Calculations on AuSn2Bi3 [#9] with HISS yield a volume of 36.4 Å3/atom.
Calculations on Re3Si4 [#139] (at 16 GPa) with HISS+SOC yield a volume of 12.1 Å3/atom.
With r2SCAN meta-GGA, we obtain for D1a MoNi4 (+1.5% biaxial strain in the (001) plane) a volume of 11.4 Å3/atom. Experimentally, unstrained MoNi4 (I4/m) has a volume of 11.66 Å³/atom (diffraction).
With MACE-MPA-0+D3(BJ) (machine-learned potential), we obtain for SrCaZn2Cl8 [I-4] a volume of 24.4 Å3/atom.
With DFT (PBEsol), we obtain for hexagonal ZrO [P-62m] (-0.8% uniaxial strain along [1-100]) a volume of 12.5 Å3/atom. Experiment gives unstrained ZrO (Fm-3m) a volume of 12.33 Å³/atom (diffraction).
Calculations on Mg3TaN3 [#63] (-1% biaxial strain in the (100) plane) with MACE-MPA-0 (machine-learned potential) yield a volume of 13.0 Å3/atom.
With rVV10, we obtain for ZrSeS4 [P2/m] a volume of 22.7 Å3/atom.
Calculations on NaLi2Se2S7 [#44] with r2SCAN meta-GGA yield a volume of 21.8 Å3/atom.
With r2SCAN+D3(BJ), we obtain for HRhTe2 [#31] a volume of 22.0 Å3/atom.
Calculations on Hf2Ti3N4 [P-3m1] with SevenNet-0 (machine-learned potential) yield a volume of 11.5 Å3/atom.
With HISS, we obtain for ZrFe5 [F-43m] (at 5 GPa) a volume of 13.7 Å3/atom.
Calculations on YAlPAs [#156] with DFT-LDA yield a volume of 25.9 Å3/atom.
With DFT-LDA, we obtain for PbZnS2 [Pmn21] a volume of 23.6 Å3/atom.
With DFT (PBEsol), we obtain for sphalerite-type cadmium(II) selenide (-0.8% uniaxial strain along [111]) a volume of 28.2 Å3/atom. Experimentally, unstrained CdSe (P63mc) has a volume of 28.05 Å³/atom (diffraction).
With optB88-vdW, we obtain for ordered Hf0.5Ti0.5Ir3 [#225] a volume of 15.1 Å3/atom.
Calculations on ordered AlAs0.5Sb0.5 [#115] with SCAN yield a volume of 26.0 Å3/atom.